First-principles data

r²SCAN gives Mn7C (C2/m, no. 12) a largest atom-resolved magnetic moment of 4.04 Bohr magnetons, a magnetization of 0.34 T, a magnitude of the spin polarisation P at the Fermi energy of 6 % and an energetic preference for ferromagnetism over the lowest-lying alternative ordering of -218 meV per magnetic atom.
r²SCAN+U+rVV10 predicts that CuWO3F2 (P21/m, no. 11) has a theoretical density of 6.34 g/cm3 and an E_hull (compound itself excluded from the hull) of -10 meV/atom.
r²SCAN+DMFT at 600 K with a fixed double counting predicts that K2CoN (I4/mcm) (double counting: fixed, bands: r2scan, kelvin: 600) has a percentage of magnetic-ion-derived states at the poorer edge of the DMFT gap Eg, reported as 0 if Eg is zero or set by a wide band of 0.00 %.
In experiments on Mn3Si (cubic, Fm-3m), the density is 6.6 g/cm³. r²SCAN gives Mn3Si (trimanganese silicide) (I4/mmm, no. 139) a theoretical density of 6.66 g/cm3, a cohesion energy of 3.87 eV atom⁻¹ and a D(EF) of 0.403 per eV per atom.
r²SCAN gives HfNi3 (P63/mmc) a K0 of 200 GPa.
r²SCAN gives Sc2BiTe(10-10) surface (P-6m2, no. 187) a specific surface energy of 0.8 J/m^2.
r²SCAN predicts that Mn2Fe2Ir2AlB2 (Cmmm, no. 65) has an E_f of -0.5 eV atom⁻¹.
a photovoltaic cell's simulation (drift-diffusion, with HSE06's gap and AMSET on r²SCAN's bands) gives CuAlSeS (Pna21) (light: 405, lifetime: 1, gap: HSE06, bands: semilocal) a ηPV (405 nm laser illumination) of 61.3 %, a PV cell open circuit voltage under laser light (λ = 405 nm) of 2.31 V, a zero-bias spectral responsivity (SR) at a laser wavelength of 405 nm of 307 mA/W and a FF under 405 nm laser irradiation of 86 %.
r²SCAN+U gives Na3InSnVO6 (C2, no. 5) a K0 of 108 GPa.
r²SCAN+U predicts that MnPtO3 (R3c, no. 161) has a mean atomic volume of 11 A^3/atom.
HSE06 predicts that SrLaAlO4 (strontium lanthanum aluminate) (I4mm, no. 107) has a computed smallest direct band-gap energy Eg,dir of 4.77 eV.
r²SCAN predicts that Mn2Pd4As(001) surface (P-4m2, no. 115) has a specific surface energy of 1.1 J/m^2.
r²SCAN+rVV10 gives Zn2SnSb2(510) surface (C2/m, no. 12) a specific surface energy of 0.6 J/m^2.
diffusion Monte Carlo on cohesion (with LDA's fixed nodes) predicts that Zr2I3Br (Pmn21, no. 31) has a diffusion Monte Carlo cohesive energy of 4.05 eV atom⁻¹.
GW (G₀W₀@HSE06) predicts that TlAgBiF6 (Cmmm, no. 65) has a computed band gap Eg of 4.2 eV.
r²SCAN predicts that LiAg6Ni4O12 (P2/m) has a magnetic moment of 0.0 μB per atom.
r²SCAN+U predicts that Cu3ScO6 (Cmmm) has a largest atom-resolved magnetic moment of 0.94 Bohr magnetons, a magnetization of 0.00 T and an energetic preference for ferromagnetism over the lowest-lying alternative ordering of -46 meV per magnetic atom.
r²SCAN predicts that fcc Fe (Fm-3m) has an E_f of 0.1 eV atom⁻¹.
r²SCAN gives Cd3Be2O5 (P-421m, no. 113) a magnetic moment of 0.0 μB per atom.
r²SCAN gives ScMoN2 (R-3m, no. 166) a theoretical density of 6.69 g/cm3, a cohesion energy of 6.05 eV atom⁻¹ and a D(EF) of 0.456 per eV per atom.
r²SCAN gives Zr3BN5 (P21/m) a mean atomic volume of 12 A^3/atom.
r²SCAN+DMFT at 600 K with a fixed double counting, paramagnetic gives NiRh7S12 (P1, no. 1) (double counting: fixed, bands: r2scan, kelvin: 600) an energy gap from paramagnetic DMFT of 0.0 eV, a maximum single-axis long-lived local moment of the paramagnetic phase from DMFT of 0.49 Bohr magnetons and a largest single-axis instantaneous local moment from dynamical mean-field theory of 1.19 Bohr magnetons.
r²SCAN predicts that RbSmGaH7 (P21/c, no. 14) has a theoretical density of 3.71 g/cm3 and an E_hull (compound itself excluded from the hull) of 51 meV/atom.
Experimentally, InGaS3 (P61) has a band gap of 2.73 eV (imaging spectroscopic ellipsometry). HSE06 predicts that InGaS3 (Cmc21, no. 36) has a computed band gap Eg of 2.8 eV.